Measurements on GaP0.75As0.25 (alloy, F-43m) find a band gap of 2.12 eV (300 K, indirect, single-crystal epitaxial film, optical measurement). With DFT-HSE06, we obtain for Ga4P3As [R-3m] (keeping the In4P3As lattice) a calculated electronic band gap of 0.00 eV.
Experimentally, AgAlS2 (I-42d) has a band gap of 3.19 eV (the energy of the direct band-edge exciton, at 300 K, by thermoreflectance spectroscopy, on a single crystal). With HSE03, we obtain for silver thioaluminate [P3m1] a calculated electronic band gap of 2.63 eV.
With MS-PBEl, we obtain for Ga2B2AsPSb2 [C2] an average electron effective mass of 0.28 m_0.
Calculations on ZnHf4GeC2 [P-6m2] with DFT-HSE06 yield a calculated electronic band gap of 0.00 eV.
With DFT-r2SCAN, we obtain for TaBaNO2 [P4mm] an average electron effective mass of 0.51 m_0.
With TPSS, we obtain for Cu2HfTiGe4 [P4mm] a DOS within ~0.2 eV of E_F of 0.442 states/eV per atom.
With PET-MAD-S 1.6 (machine-learned potential), we obtain for Li4CuNI2 [Immm] a polycrystalline shear modulus in the Voigt-Reuss-Hill approximation of 16.28 GPa, an E_Hill of 41.77 GPa, a Poisson's ratio from the Hill-averaged bulk and shear moduli of 0.283, a polycrystalline longitudinal sound velocity of 3.793 km/s, a transverse sound velocity v_t of the polycrystalline aggregate of 2.088 km/s and a Debye temperature (elastic) of 255.4 K.
Calculations on CdSiN2 [I-42d] with PET-OMat-S (machine-learned potential) yield a formation enthalpy of -0.60 eV atom⁻¹.